First-principles data

Formula  Space group  Case  Method  Theoretical band gap [eV]  experiment
2H-tin disulfide  P-3m1, #164  +1.8% shear, axes [1-100] and [0001]  PBE0  2.81  unstrained SnS2 (P-3m1): band gap = 2.2 eV (298 K, direct)
KFe2As2  I4/mmm  -  r2SCAN meta-GGA  0.00  band gap = 0 eV (a metal, no gap)
GeSiN2O  Cm  -0.75% biaxial strain in the (100) plane  HSE06 hybrid DFT  5.39  -
Co2EuSi2  I4/mmm, #139  biaxially strained by -1% in the (001) plane  LDA (VWN)  0.00  unstrained Co2EuSi2 (I4/mmm): band gap = 0 eV (a metal, no gap)
MnCa6N5  P63/mcm, #193  antiferromagnetic order between adjacent (0001) planes  HSE06 hybrid DFT  2.43  -
HfSnO4  Cmmm, #65  -  GW (G₀W₀@PBE)  3.96  -
Ga4TeSeS2  P3m1  +1.6% biaxial strain in the (0001) plane, other dimensions held  HSE06@PBE  1.03  -
fluorite-type tin dioxide  -  -  PW91  0.53  SnO2 (P42/mnm): band gap = 3.62 eV (300 K)
MoW2O9  Cmmm  +3% uniaxial strain along [001], other dimensions held  PBE0  1.87  -
Ti2WTa4C7  Cm, #8  biaxially strained by -1.6% in the (001) plane  LAK  0.00  -
ordered Ta0.8Nb0.2P  P-6m2, #187  -  DFT (PBE)  0.00  -
wurtzite zinc sulfide  -  [0001] axis strained by +2.25%, remaining dimensions unchanged  LDA+U  2.22  unstrained ZnS (2H, P63mc): band gap = 3.91 eV (2 K, gap at Gamma)
BiNaTe2  R-3m, #166  -  HSE06 hybrid DFT  1.56  -
NaCl-type cesium fluoride  -  -  HSE06 hybrid DFT  7.16  band gap = 9.8 eV (single crystal, direct)
AlGaO3  Cm, #8  -  DFT (PBEsol)  3.11  AlGaO3 (alloy, R-3c): band gap = 6.45 eV (film, XPS energy-loss onset)
2H-germanium  -  biaxially strained by -0.8% in the (10-10) plane  GFN1-xTB (tight binding)  0.00  -